First-principles data

Calculations on Ta5Ru3 in Im-3m (spin-orbit: if heavy) with the bands' velocities (r2SCAN, with PBEsol's spin-orbit correction) yield a r2SCAN plasma energy including any spin-orbit correction of 3.71 eV.
Calculations on Heusler Ru2MnGe (double counting: fixed, bands: r2scan, kelvin: 600) with r2SCAN+DMFT at 600 K with a fixed double counting, paramagnetic, with an assumed rate for phonons yield a DMFT resistivity at 600 K of 148 micro-ohm cm and a DMFT Seebeck coefficient at 600 K of -14 uV/K.
Calculations on Sc2AsS in I41/amd with r2SCAN yield a bulk elastic modulus of 97 GPa.
With r2SCAN, from the Fermi surface, we obtain for NiBe in Pm-3m a mean intraband plasma frequency of 6.54 eV.
With PBEsol, with HSE06's band energies, we obtain for Al2SiO5 in Cmcm (carriers: holes) a mobility of holes along the most favourable axis, computed using full matrix elements of 26 cm2/V·s, a p-type weighted mobility μp(md*/m0)^(3/2) of 69 cm2/V·s, a hole momentum relaxation time of 15 fs, a p-type Seebeck coefficient magnitude predicted by that model for 10¹⁸ carriers/cm³ of 570 uV/K, an acoustic-phonon share of the inverse hole mobility 1/μh (nearest 5%) of 5 % and a hole density-of-states effective mass (HSE06 bands) of 2.97 m₀.
Calculations on the (101) surface of GeClF in Pnma with r2SCAN yield a surface energy of 0.09 J m⁻².
With r2SCAN+rVV10, we obtain for MoIrGa in F-43m a shear modulus μ of 79 GPa and a Young's modulus of 212 GPa.
With HSEsol, we obtain for BN in P-6m2 a calculated E_gap of 5.68 eV. In experiments on it, the optical gap is 6.04 eV (deep-UV cryogenic micro-photoluminescence of the exciton).
With r2SCAN, we obtain for Al2AsS4 in P4/nnc a ΔHf of -0.88 eV per atom.
Calculations on Ba2MgTaO6 in Fm-3m with r2SCAN+rVV10 yield a largest atomic magnetic moment of 0.17 μB, a Js of 0.09 T, an abs(P(EF)) of 99 % and an energy of the lowest non-ferromagnetic order relative to the ferromagnetic state of 7 meV per magnetic atom.
With PBEsol, with HSE06's band energies, we obtain for MgZn3Se4 in I-42m an acoustic-mode share of the resistance to electron transport, to the nearest 5 percent of 0.00 %, a momentum relaxation time τm of electrons of 56 fs, a μe (best axis, full e–ph matrix elements) of 610 cm2/V·s, a thermopower magnitude at an electron density of 10¹⁸ cm⁻³ from the same model of 220 uV/K, a HSE06 electron DOS effective mass of 0.15 m₀ and a basal-plane electron mobility (tetragonal, trigonal or hexagonal crystal) of 610 cm2/V·s.
With r2SCAN, we obtain for Ca4YScN4 in P3m1 a shear modulus μ of 24 GPa and a Young's modulus of 63 GPa.